| Formula | Space group | System | Method | Remark | Result | expt. |
|---|---|---|---|---|---|---|
| Al6PAs3Sb2 | P3m1 | at p = 4 GPa | r²SCAN | - | hole mass (harmonic mean over directions) 0.285 m_e | - |
| gallium nitride (GaN) | P63/mmc | - | PW91 | - | calculated smallest direct gap 1.677 eV | GaN (wurtzite, P63mc): band gap = 3.39 eV (298 K) |
| ordered Mg0.5Zn0.5O | P3m1 | - | r²SCAN | without LO-TO splitting | top optical phonon 541 cm⁻¹ | - |
| titanium dioxide (TiO2) | P3121 | +1.2% equibiaxial strain in (0001) | GFN1-xTB (tight binding) | - | volume 17.2 Å³ per atom | unstrained TiO2 (P42/mnm): volume = 10.41 Å³/atom (diffraction) |
| InAuSb2 | P3m1 | - | GGA-PBEsol | - | density of states within about 0.4 eV of the Fermi level 0.510 states/eV per atom | - |
| lead sulfide (PbS) | - | two-dimensional crystal | GGA-PBE | - | electron affinity 2.85 eV | - |
| ZnSnAl4O8 | C2/m | -0.75% equibiaxial strain in (001) | GGA-PBEsol | - | volume 10.5 Å³ per atom | - |
| hcp iron | P63/mmc | - | EAM (force field) | - | elastic constant C44 29.86 GPa | - |
| TaMoS4 | P-6m2 | +1% biaxial strain in the (0001) plane | optB88-vdW | - | density of states within about 0.2 eV of the Fermi level 0.419 states/eV per atom; energy relative to the unstrained cell 2.950 meV/atom; mean in-plane stress, positive in tension 2.474 GPa | - |
| Zr2RuN3 | P-3m1 | - | GGA-PBE | - | volume 11.2 Å³ per atom | - |
| TaMoS2Se2 | P-6m2 | - | GGA-PBE | doubtful: it includes the strain energy of another functional's geometry | energy of formation -0.82 eV per atom | - |
| lead manganite (PbMnO3) | P63/mmc | - | r²SCAN | - | net moment 0.60 μB per atom | - |
| ordered CaZr0.5Ti0.5O3 | Fm-3m | - | GGA-PBE | - | lowest optical phonon at the zone centre (negative if imaginary) -215.6 cm⁻¹ | - |
| AlIn2N3 | P-3m1 | - | MACE-MPA-0 (machine-learned potential) | - | bulk modulus 196 GPa | - |
| Sb2SSeI2 | Pmn21 | -1% equibiaxial strain in (001) | PBE+D3(BJ) | - | volume 29.5 Å³ per atom | - |
| Y2GaAlO6 | Cm | - | GGA-PBE | - | calculated smallest direct gap 3.915 eV | - |
| InBN2 | R3m | - | r2SCAN+SOC | - | hole mass (harmonic mean over directions) 0.361 m_e | - |
| MoTaTe4 | P-6m2 | - | rev-vdW-DF2 | - | volume 26.1 Å³ per atom | - |
| cubic indium nitride | - | - | GGA-PBE | - | volume 16.0 Å³ per atom | InN (P63mc): volume = 15.39 Å³/atom (diffraction) |
| ordered Si0.5Ge0.5 | R-3m | (0001) plane strained biaxially by +1.5%, remaining dimensions unchanged | GGA-PBEsol | - | energy relative to the unstrained cell 6.043 meV/atom; mean in-plane stress, positive in tension 2.921 GPa | - |
| ZnAl2HfO6 | P-3m1 | - | PBE+D3(BJ) | - | density 5.806 g/cm³; mean distance to the nearest neighbour 1.892 Å; lattice constant a 3.131 Å; lattice constant c 13.27 Å; mean distance from the Hf site to its 6 nearest neighbours 2.065 Å | - |
| HgZnSnS4 | I-4 | -3% uniaxial strain parallel to [110] | PET-OMat-S (machine-learned potential) | - | energy relative to the unstrained cell 2.883 meV/atom; uniaxial stress, positive in tension -1.221 GPa | - |
| ordered WSe1.5S0.5 | Cm | +1.6% equibiaxial strain in (001) | HSE06@PBE | - | calculated smallest direct gap 1.861 eV | - |
| ordered Ga0.5Al0.5P | R3m | -2.4% equibiaxial strain in (0001) | GFN1-xTB (tight binding) | - | energy relative to the unstrained cell 12.66 meV/atom; mean in-plane stress, positive in tension -4.040 GPa | - |